(100) ε-Ag₃Sn surface in Pmmn, no. 59, film thickness 4.8 Å
functional: AM05
vacuum work function: 4.3 eV

(112̄0) hexagonal IrRu surface in P6̄m2, no. 187, film thickness 4.1 Å
functional: DFT-PBE
vacuum work function: 4.9 eV

GaSe, 2D sheet
functional: PBE+D3(BJ)
electron affinity χ: 3.6 eV

tetragonal CN₂Zr₃ in I4/mmm, no. 139
functional: DFT-PBE
unit-cell edge length a: 3.265 Å
length of lattice vector c: 13.92 Å

rhombohedral BiSbSeTe₂ in R3m, no. 160, 2D sheet, 3 monolayers
functional: DFT (LDA)
remark: doubtful
ionization potential: 4.9 eV

RbCdCl3 in Pm-3m
functional: SevenNet-l3i5+D3(BJ) (machine-learned potential)
cell volume per atom: 28 A^3/atom
observed: RbCdCl3 (Pnma): volume = 26.90 Å³/atom (diffraction)

monoclinic Al₆As₃NP₂ in Cm, no. 8
functional: r2SCAN+D3(BJ)
CBM effective mass: 0.24 m_e

orthorhombic tridymite (O₂Si) in C222₁, no. 20, neutral Si vacancy (VSi), 36-atom simulation cell
functional: DFT-PBEsol
total spin moment per cell: 1.999 μB
max. atomic spin moment ms: 0.704 μB

tetragonal CuO₂Sn in P4mm, no. 99, 2D sheet, 2 monolayers
functional: PBE+D3(BJ)
cleavage energy: 0.4 J m-2

TaNb2N3 in P-62m, neutral Ta vacancy, 36-atom cell, from the pure elements
functional: DFT-PBEsol
energy of formation: 3.9 eV

orthorhombic BN in Fmm2, no. 42, 2D sheet, 1L
functional: rev-vdW-DF2
softest optical mode frequency at q = 0 (negative if unstable): 800.6 cm⁻¹

triclinic Pb₅S₂Se₂Sn₃Te₄ in P1, no. 1
functional: MACE-MPA-0 (machine-learned potential)
enthalpy of formation: -0.4 eV/atom

trigonal AgGeSc in P31m, no. 157, neutral native Sc interstitial (Scᵢ), 27-atom supercell, elemental reference states
functional: rev-vdW-DF2
remark: doubtful: it includes the strain energy of another functional's geometry
energy of formation: 2.9 eV

(010) orthorhombic AsGaIn₂P₂ surface in Imm2, no. 44, film thickness 6.1 Å
functional: HSE06@PBE
calculated lowest direct bandgap: 1.476 eV

chalcopyrite AgGaS2 in I-42d, (110) surface, 6.0 Å film
functional: DFT-PBEsol
electron affinity χ: 4.2 eV

Mo4Se3Te5 in Cm, neutral Mo vacancy (site 4 of 4), 24-atom cell, from the pure elements
functional: DFT-r2SCAN
remark: doubtful: it includes the strain energy of another functional's geometry
energy of formation: 4.1 eV